DFT-LDA gives Tl4AgInH8 [Cmmm] an energy of formation of 0.33 eV per atom.
GGA-PBEsol gives SrHg2As2 [P-3m1] a volume of 25.5 Å³ per atom.
EAM (force field) gives AuCuAl4 [Cccm] (-2.4% uniaxial strain along [100]) (remark: doubtful: it relaxed to a cell whose proportions differ from the given one's by over 8%) an energy relative to the unstrained cell of 1.366 meV/atom and a uniaxial stress, positive in tension of -1.092 GPa.
PBE+U gives orthorhombic europium erbium lutetium oxide (EuErLuO4) [No. 62] a volume of 14.3 Å³ per atom.
GGA-PBEsol predicts that trigonal hafnium zirconium titanium nitride (Hf2Zr3TiN6) [No. 156] (-1.2% isotropic strain within the (0001) plane) has a volume of 11.1 Å³ per atom.
SevenNet-l3i5 (machine-learned potential) gives trigonal lanthanum yttrium scandium oxide (LaYSc2O6) [No. 156] an elastic constant C11 of 188.4 GPa, an elastic constant C12 of 140.8 GPa, an elastic constant C13 of 73.24 GPa, an elastic constant C33 of 121.9 GPa and an elastic constant C44 of 57.17 GPa.
rVV10 predicts that hexagonal AlB5N6 [No. 189] has a lattice constant a of 4.546 Å, a density of 2.336 g/cm³ and a mean distance to the nearest neighbour of 1.493 Å.
MACE-MPA-0 (machine-learned potential) predicts that tetragonal calcium lead titanium oxide (CaPbTi2O6) [No. 107] has a lowest optical phonon at the zone centre (negative if imaginary) of -50.25 cm⁻¹.
PBE+D4 gives Na4SrS2F2 [P4/mmm] an energy of formation of -1.81 eV per atom.
GGA-PBEsol gives orthorhombic lanthanum tantalate a density of 7.865 g/cm³, a mean distance to the nearest neighbour of 2.021 Å, a lattice constant a of 3.945 Å, a lattice constant b of 14.68 Å, a lattice constant c of 5.600 Å and a mean distance from the La site to its 7 nearest neighbours of 2.513 Å. Experimentally, LaTaO4 (Cmc21) has a = 3.935, b = 14.757, c = 5.633 Å (diffraction, on the paper's own axes).
GGA-PBE predicts that tetragonal ytterbium zirconium tungsten oxide (YbZrWO6) [No. 99] (remark: doubtful: it includes the strain energy of another functional's geometry) has an energy of formation of -2.77 eV per atom.
GGA-PBEsol gives triclinic scandium aluminum gallium oxide (ScAlGa6O12) [No. 1] a calculated smallest direct gap of 2.579 eV.